Simulation summary

| Compound | Symmetry | Case | Functional | Remark | Result | experiment |
|---|---|---|---|---|---|---|
| Mn2CoNi(110) | #123 | 8.1 Å film | PBE | - | magnetic moment per atom 2.08 Bohr magnetons per atom | - |
| Li4NiPdAs4(100) | #12 | 12.6 Å film | PW91 | - | density of states within about 0.2 eV of the Fermi energy 0.206 states/eV per atom | - |
| RuPt | P-6m2 | - | r2SCAN+rVV10 | - | density of states within about 0.2 eV of the Fermi energy 1.329 states/eV per atom; Fermi velocity averaged over the Fermi surface 3.695 10⁵ m/s | - |
| YVO4 | #141 | neutral vanadium-on-Y antisite defect, 36-atom cell | PBE | - | total spin magnetic moment of the cell 2 μB; maximum spin magnetic moment on a single atom 1.821 μB | - |
| epsilon-Ti2N(001) | #136 | 4.6 Å film | PBE | - | work function φ 3.47 eV | - |
| Y2GaInN4(11-20) | #166 | 5.0 Å film | PBEsol | - | ionization potential 3.51 eV | - |
| B4N3P(11-20) | #156 | 6.7 Å film | PBEsol | - | calculated minimum direct energy gap 1.088 eV | - |
| Sb2Se2Te | R-3m | - | r2SCAN+rVV10 | doubtful: it includes the strain energy of another functional's geometry | E_form -0.19 eV atom⁻¹ | - |
| CoNiCu | #107 | neutral Ni-on-Co antisite defect (NiCo), 27-atom cell | SCAN | - | density of states within about 0.4 eV of the Fermi energy 0.817 states/eV per atom; spin polarization P close to the Fermi level -60.77 %; total spin magnetic moment of the cell 20.89 μB; maximum spin magnetic moment on a single atom 1.964 μB | - |
| MgV2O6(010) | #12 | 3.5 Å film | HSEsol | - | calculated band gap Eg 4.11 eV | - |
| LiAl3(100) | #139 | 10.1 Å film | PBE | - | average nearest-neighbor distance ⟨dNN⟩ 2.803 Å; slab thickness between the outermost nuclei 8.706 Å; minimum interatomic distance 2.742 Å | - |
| Al8Te4SeS3 | - | sheet | HSE06@PBE | doubtful | ionization potential 5.43 eV | - |
| TiMoSi2(100) | #31 | 7.9 Å film | PBE | doubtful: it includes the strain energy of another functional's geometry | surface formation energy 2.00 J/m^2 | - |
| ordered TaBr2.5Cl1.5 | #8 | neutral Li interstitial (Li(i)), 30-atom cell, from the pure elements | optB88-vdW | doubtful: it includes the strain energy of another functional's geometry | formation energy -2.12 eV | - |
| 4H-SiC | - | N incorporated on the C sublattice (NC) (site 2 of 2), 1 in 16 | PBEsol | - | unit-cell parameter a 3.080 Å; unit-cell edge length c 10.07 Å; average distance from the dopant site to its 4 nearest neighbors 1.922 Å; relative change in volume per atom -0.525 % | - |
| MnTe(11-20) | #194 | 6.1 Å film | LDA | - | work function φ 4.63 eV | MnTe (P63mc): work function 4.2 eV (film, UPS) |